DFT results

DFT (PBEsol) gives In2CuNi3 (P-6m2) (pressure: 3 GPa) a calculated VBM–CBM gap of 0.00 eV.
SCAN gives NiCl2 (P-3m1) (at 3 GPa) (remark: doubtful: it includes the strain energy of another functional's geometry) a ΔH relative to R-3m of 4.58 meV per atom.
PET-OMat-S (machine-learned potential) gives InIr (Pm-3m) ((001)-plane biaxial strain: +2%) a volume per atom of 17.4 Å3/atom.
DFT-LDA predicts that GaInNSb (R3m) has a DOS near EF (about ±0.2 eV) of 0.224 states/eV per atom.
DFT (PBEsol) gives T2-Mo5B2Si ((001)-plane biaxial strain: +1.2%) a DOS near EF (about ±0.4 eV) of 0.623 states/eV per atom, an energy relative to the unstrained structure of 5.332 meV per atom and an average in-plane normal stress (+ tensile, − compressive) of 5.403 GPa.
rev-vdW-DF2 gives ordered Cd0.5Zn0.5O (P4/mmm) a ΔHf of -1.08 eV atom⁻¹.
WC gives cubic SnK2Cl6 (Fm-3m) (remark: doubtful) a directionally averaged hole effective mass (harmonic mean) of 1.414 m₀.
DFT (PBEsol) gives β-CuCl a calculated Eg (direct) of 0.574 eV. Measurements on CuCl (F-43m) find a band gap of 3.4 eV.
r2SCAN meta-GGA gives purple gold (Al2Au) a DOS near EF (about ±0.2 eV) of 0.293 states/eV per atom, a mean magnitude of the group velocity on the Fermi surface of 11.24 10⁵ m/s and a melting temperature Tm of 1417 K. Experiment gives it a melting point of 1060 °C (CaF2 type).
DFT-LDA gives wurtzite InN (P63mc) (remark: without LO-TO splitting) a highest optical phonon frequency at Γ of 582 cm⁻¹. Measurements on InN (F-43m) find a highest zone-centre phonon of 457 cm⁻¹ (film, Raman scattering).
PBE+U gives Sc2V3BiO9 (Cmc21) a ΔHf of -2.76 eV atom⁻¹.
PET-OMat-S (machine-learned potential) gives La2NAs (P3m1) a C11 of 54.03 GPa, a C12 of 49.65 GPa, a C13 of 49.76 GPa, a C33 of 113.6 GPa and a C44 of -14.41 GPa.
DFT (PBEsol) gives Sn2Co3Mn3 (P4mm) (remark: not the ground state) a volume per atom of 13.1 Å3/atom.
DFT (PBE) predicts that Li4MoRu3P4 (Amm2) has a volume per atom of 15.6 Å3/atom.
WC predicts that InScYN3 (C2/m) (pressure: 8 GPa) has a calculated Eg (direct) of 1.451 eV.
DFT (PBEsol) predicts that MnFeCoPd (P4mm) has an intraband plasma frequency ωp (E ∥ c) of 4.018 eV, a ρ0λ averaged over transport directions of 9.066 10⁻¹⁶ Ω m², a bulk resistivity × MFP, basal plane of 8.538 10⁻¹⁶ Ω m² and a c-axis resistivity–mean free path product of 10.34 10⁻¹⁶ Ω m².
DFT (PBEsol) predicts that Ta2ScYO8 (P2) ((001)-plane biaxial strain: +0.8%) has an energy relative to the unstrained structure of 1.043 meV per atom and an average in-plane normal stress (+ tensile, − compressive) of 2.015 GPa.
r2SCAN meta-GGA gives Sn3Sr2BaO9 (P4/mmm) ((001)-plane biaxial strain: +3%) a conduction-band effective mass of 0.19 m₀.
DFT (PBE) predicts that ordered In0.5Al0.5N (P-6m2) (pressure: 8 GPa) has a conduction-band effective mass of 0.15 m₀.
PET-OMat-S (machine-learned potential) gives gamma-WO3 ((001)-plane biaxial strain: +1%) (remark: doubtful) an energy relative to the unstrained structure of 3.779 meV per atom and an average in-plane normal stress (+ tensile, − compressive) of 3.937 GPa.
rSCAN predicts that HfSi (Cmmm) (remark: doubtful: it includes the strain energy of another functional's geometry) has a ΔHf of -0.45 eV atom⁻¹. As measured, HfSi (Pnma) has a formation enthalpy of -34 kcal/mol (298 K, listed as formation energy).
DFT (PBEsol) predicts that Al5PAsSb3 (R3m) has a D_calc of 3.852 g/cm^3, an average nearest-neighbor distance of 2.517 Å, a lattice parameter a of 4.192 Å, a lattice constant c of 51.52 Å and an avg. NN distance at the Al site (4 neighbors) of 2.573 Å.
HSE06 hybrid DFT predicts that AlGaBN3 (P3m1) (pressure: 7.5 GPa) has a calculated VBM–CBM gap of 4.11 eV.
r2SCAN meta-GGA gives ordered Ga0.125Al0.875P (Pm) (uniaxial [010] strain of +1%) a lowest Γ-point phonon frequency excluding acoustic modes (imaginary reported as negative) of 100.8 cm⁻¹, a direction-averaged optical dielectric constant of 7.620 and a static refractive index n(0) averaged over directions of 2.760.